Computed values

formula & space group & system & theory & remark & result & measured \\
\hline
ZrTiTe$_2$P & - & atomically thin sheet & GGA-PBEsol & - & energy of formation -1.0 eV/atom & - \\
9R-zinc sulfide (11-20) surface & - & t$_{film}$ = 7.6 Å & HSE06 hybrid DFT & - & calculated smallest direct gap 3.919 eV & bulk ZnS (zincblende, F-43m): band gap = 3.8 eV (direct) \\
matlockite (PbFCl) & P4/nmm & - & PBE+SOC & - & energy of formation -1.7 eV/atom & formation enthalpy = -534.7 kJ/mol (298 K) \\
W$_2$MoN$_3$ (10-10) surface & P-62m, no. 189 & t$_{film}$ = 12.9 Å & r2SCAN meta-GGA & doubtful & density of states within about 0.2 eV of the Fermi level 0.563 states/eV per atom & - \\
Sb$_2$Te$_3$ (antimony telluride) & Pnma, no. 62 & atomically thin sheet, 1-layer & HSE06@PBE & - & electron affinity 3.8 eV & - \\
ordered Si$_{0.5}$Sn$_{0.5}$ & P3m1, no. 156 & Sn-site Mg ($\mathrm{Mg_{Sn}}$) (site 4 of 6), 1 out of 18 & r²SCAN+D3(BJ) & - & density of states within about 0.4 eV of the Fermi level 0.134 states/eV per atom & - \\
half-Heusler LiMgP & - & P-site As ($\mathrm{As_{P}}$), 1 out of 16 & GGA-PBEsol & - & substitution energy 0.1 eV & - \\
Pb5S2Se3 & C2/m & (110) surface, 4.1 Å film & GGA-PBE & - & electron affinity 3.8 eV & - \\
galena (lead sulfide) & Fm-3m, no. 225 & (001) surface plane, t$_{film}$ = 12.0 Å & GGA-PBE & - & ionization energy 4.5 eV & PbS (Fm-3m): ionisation energy = 5 eV (photoemission threshold) \\
In$_5$GaN$_4$As$_2$ & P31m, no. 157 & As-site Se ($\mathrm{Se_{As}}$), 1 out of 6 & GGA-PBEsol & - & lattice constant a 6.493 Å; lattice constant c 6.027 Å; mean distance from the doped site to its 4 nearest neighbours 2.621 Å; change in volume per atom 0.461 % & - \\
Rb$_2$Pb$_2$Cl$_3$IBr$_2$ & Pmm2, no. 25 & - & MACE-MPA-0 (machine-learned potential) & - & energy of formation -1.4 eV/atom & - \\
AsFe$_2$SbO$_6$ & R3m, no. 160 & neutral O vacancy ($\mathrm{V_{O}}$) (2-fold site), supercell size: 30 atoms & GGA-PBE & doubtful: the moment doesn't fit the electron count, so bands are partly filled on this k-mesh & net spin moment of the cell 0.940 μB; largest spin moment on one atom 3.713 μB & - \\
A7 antimony & - & substitutional Pb impurity ($\mathrm{Pb_{Sb}}$), 1 out of 32 & GGA-PBEsol & doubtful & density of states within about 0.4 eV of the Fermi level 0.232 states/eV per atom & - \\
ZrGeSb & P4/nmm, no. 129 & neutral native Zr interstitial ($\mathrm{Zr_{i}}$), supercell size: 24 atoms & PW91 & - & density of states within about 0.4 eV of the Fermi level 0.308 states/eV per atom & - \\
4H-tin diselenide & - & atomically thin sheet, 1-layer & DFT-LDA & - & ionization energy 6.3 eV & - \\
LiTi$_3$S$_6$ & P-3m1, no. 164 & neutral Ti-on-Li antisite defect ($\mathrm{Ti_{Li}}$), vs. pure elements, 40 atoms/cell & r2SCAN meta-GGA & doubtful: it includes the strain energy of another functional's geometry & defect formation energy 0.4 eV & - \\
Si3C2Ge & P3m1 & Sb substituting for Ge, 1 in 4 & r2SCAN meta-GGA & - & density of states within about 0.4 eV of the Fermi level 0.184 states/eV per atom & - \\
BiSbSeTe2 & R3m & sheet, 3 layers & PBE+D3(BJ) & doubtful & ionization energy 4.9 eV & - \\
Pt$_4$Ni$_4$Ge$_3$Si$_5$ & Pm, no. 6 & Ni-site Co ($\mathrm{Co_{Ni}}$) (next to 4 Pt and 6 Si), 1 out of 8 & MACE-MPA-0 (machine-learned potential) & - & substitution energy -0.1 eV & - \\
CdAs & Pbca & (001) surface, 12.2 Å film & HSE06@PBE & - & electron affinity 4.0 eV & - \\
Ta$_2$NbC$_3$ (10-11) surface & P-62m, no. 189 & t$_{film}$ = 7.5 Å & r2SCAN meta-GGA & doubtful: it includes the strain energy of another functional's geometry & surface energy 2.2 J/m2 & - \\
Sn$_3$Ge$_2$Si & P3m1, no. 156 & - & PET-OMAD-S (machine-learned potential) & - & energy of formation 0.1 eV/atom & - \\
TaW$_2$ (010) surface & Fmmm, no. 69 & t$_{film}$ = 9.2 Å & PET-OMat-S (machine-learned potential) & - & surface energy 2.9 J/m2 & - \\
Zr$_3$VC$_4$ & Pm-3m, no. 221 & - & rev-vdW-DF2 & - & density of states within about 0.4 eV of the Fermi level 0.389 states/eV per atom & - \\
NbWS2Se2 & Pm & As substituting for Se (site 4 of 4), 25% As & r²SCAN+rVV10 & - & density of states within about 0.4 eV of the Fermi level 0.547 states/eV per atom & - \\
3R-tungsten disulfide & - & - & HSE06@PBE & - & calculated band gap 1.3 eV & optical gap = 2.07 eV (3R) \\
BaI$_2$ (barium iodide) & Pnma, no. 62 & - & r2SCAN meta-GGA & - & calculated band gap 3.9 eV & - \\
zinc-blende indium phosphide (110) surface & F-43m, no. 216 & t$_{film}$ = 12.5 Å & GGA-PBE & - & ionization energy 5.1 eV & ionisation energy = 5.85 eV ((110) face, photoemission) \\
InGaPSb & R3m, no. 160 & neutral In vacancy ($\mathrm{V_{In}}$), vs. pure elements, 28 atoms/cell & PET-OMat-S (machine-learned potential) & - & defect formation energy 0.6 eV & - \\
NaAlSi & - & (100)-oriented film, thickness ≈ 8 Å, Tl substituted for the outermost Al & DFT-LDA & doubtful & density of states within about 0.2 eV of the Fermi level 0.373 states/eV per atom & - \\
monoclinic hafnium oxide & - & - & GGA-PBEsol & - & lattice constant a 5.078 Å; lattice constant b 5.157 Å; lattice constant c 5.246 Å; density 10.32 g/cm³; mean distance to the nearest neighbour 2.065 Å; β of the conventional cell 99.65 ° & a = 5.116, b = 5.172, c = 5.295 Å (on the paper's own axes), density = 10.108 g/cm³ (monoclinic, baddeleyite type, 298 K, X-ray density) \\
AlZn$_3$ & P6$_3$/mmc, no. 194 & - & SevenNet-0 (machine-learned potential) & - & elastic constant C44 8.02 GPa; highest zone-centre vibration of the computed cell 237.8 cm⁻¹; energy of mixing from Al and Zn in the P63/mmc structure 16.52 meV/atom; Poisson's ratio (Hill average) 0.400; longitudinal speed of sound in a polycrystal 3.562 km/s; transverse speed of sound in a polycrystal 1.453 km/s & - \\